Task: estimate the r²SCANh result for triclinic Ag8CuAs7Se16 (space group P-1).
Answer: magnetic moment 0.00 μB/atom

Q: What does r²SCAN give for the (001) surface of orthorhombic Ti2Nb3C5 (space group Immm) (remark: on (001), O next to Ti, H to C and Ti)?
A: The barrier to splitting adsorbed H2O in r2SCAN is 0.49 eV and the transition-state energy for splitting H2O in r2SCAN is -0.148 eV.

Q: What does r²SCAN give for trigonal AlSiCN (space group P3m1)?
A: The volume is 10.4 Å³/atom.

Task: estimate the HSE result for orthorhombic Ca2TiO4 (space group Pbam).
Answer: magnetic moment 0.00 μB/atom

Q: What does r²SCAN give for Y3Ge7 (space group Cmmm)?
A: The magnetic moment is 0.00 μB/atom.

Task: estimate the HSE06 (on a learned potential's structures, which DFT didn't relax again where its forces were small, with any size correction from that potential's own relaxations, and in HSE06's lattice) result for rhombohedral gallium iron oxide (space group R-3) (ion: Cu, by: interstitial, directions: 1) (remark: here with no correction for the supercell's size).
Answer: migration barrier for interstitial Cu along the easiest path, by HSE06 1.178 eV

Q: What does r²SCAN, with a core hole give for Hg2CdZnS4 (space group I-42m) (element: Cd)?
A: The mean Cd 3d5/2 binding energy with a core hole is 404.27 eV and the range of the Cd 3d5/2 binding energies over the sites is 0.00 eV.

Q: What does a hybrid's calculation of manganese's light (HSE06 ΔSCF on r²SCAN+U's structure, scaled to measurement) give for orthorhombic ZnGaAlO4 (space group Imma)?
A: The energy of Mn²⁺'s emission is 2.406 eV.

Task: estimate the r²SCAN result for Nb2Au3 (space group I4/mmm).
Answer: formation energy -0.14 eV/atom

Task: estimate the r²SCAN result for cubic ZrPt3.
Answer: shear modulus 111 GPa and Young's modulus 288 GPa

Q: What does r²SCAN give for D019 Fe3Sn?
A: The elongation of the equilibrium shape is 1.32, the flatness of the equilibrium shape is 1, the share of the equilibrium shape on its main form of face is 59 %, the mean surface energy of the equilibrium shape is 1.353 J/m², the formation energy of a 5 nm particle is 0.220 eV per atom and the sphericity of the equilibrium shape is 0.92.

Q: What does r²SCAN give for orthorhombic YZrGa3 (space group Cmmm)?
A: The magnetic moment is 0.00 μB/atom.

Q: What does r²SCAN give for NaZr4Te2Se6 (space group C2/m)?
A: The magnetic moment is 0.00 μB/atom.

Experimentally, InAs (F-43m) has an ionisation energy of 5.31 eV (photothreshold). Experimentally, InAs (phase not stated) has an electron affinity of 4.9 eV (vacuum-cleaved surface).
Q: What does HSE06, as a correction to r²SCAN+rVV10 give for the (10-10) surface of WZ indium monoarsenide?
A: The ionisation energy by HSE06 is 5.17 eV and the electron affinity by HSE06 at the most stable face is 4.52 eV.

Task: estimate the r²SCAN result for the (0001) surface of Ta2V3Os (space group R-3m).
Answer: surface energy 3.44 J/m2

Q: What does r²SCANh give for monoclinic Ba12Sr4Ti15GeO48 (space group Cm)?
A: The magnetic moment is 0.00 μB/atom.

Q: What does r²SCAN give for the (221) surface of AuCu3-type YIn3 (space group Pm-3m)?
A: The surface energy is 0.84 J/m2.

Q: What does LDA give for orthorhombic Hf3SnN (space group Cmcm)?
A: The formation energy is -1.13 eV/atom.

Task: estimate the GGA-PBEsol result for the (010) surface of monoclinic NiRhSb6 (space group C2/m) (non-spin-polarized).
Answer: work function 4.57 eV

Q: What does r²SCAN give for the (10-14) surface of rhombohedral Y4TiN4 (space group R-3m)?
A: The work function is 2.90 eV.

Task: estimate the r²SCAN result for Ho3Tl (space group Pm-3m).
Answer: volume 27.6 Å³/atom

Q: What does r²SCAN give for the (103) surface of tetragonal PbY2O2 (space group I4/mmm)?
A: The work function is 3.33 eV.

Q: What does HSEsol give for monoclinic Ag15PbCdIn15Se16S16 (space group C2) (non-spin-polarized)?
A: The volume is 25.7 Å³/atom.

Task: estimate the r²SCAN result for tetragonal HfNb7Si8O32 (space group I-42m) (remark: the magnetic order is undecided).
Answer: magnetic moment 0.02 μB/atom

Q: What does r²SCAN give for orthorhombic Cu3NbTe2Se2 (space group Cmm2)?
A: The volume is 24.6 Å³/atom.

Task: estimate the r²SCAN+rVV10 result for the (100) surface of monoclinic ordered ZnGeSb0.5As1.5 (space group C2).
Answer: surface energy 0.85 J/m2

Task: estimate the r²SCAN result for the (001) surface of monoclinic Ba4HgSn11O16 (space group Pm).
Answer: surface energy 0.38 J/m2

Q: What does r²SCAN+rVV10 give for orthorhombic Re2O5(SO4)2 (space group Pba2)?
A: The bulk modulus is 23 GPa.

Q: What does r²SCANh give for Ag16MgBe7Ge8S32 (space group I-4)?
A: The magnetic moment is 0.00 μB/atom.

Q: What does r²SCAN give for trigonal BaCa2MgSi2O8 (space group P-3)?
A: The formation energy is -3.27 eV/atom.

Q: What does r²SCAN give for the (041) surface of Mn2Pt5Zn (space group Pbam)?
A: The work function is 5.02 eV.

Q: What does r²SCAN give for hexagonal LaCuSn (space group P6_3/mmc)?
A: The root-mean-square Fermi velocity is 4.88 10⁵ m/s, the plasma frequency along a is 2.30 eV, the plasma frequency along b is 2.30 eV and the plasma frequency along c is 1.29 eV.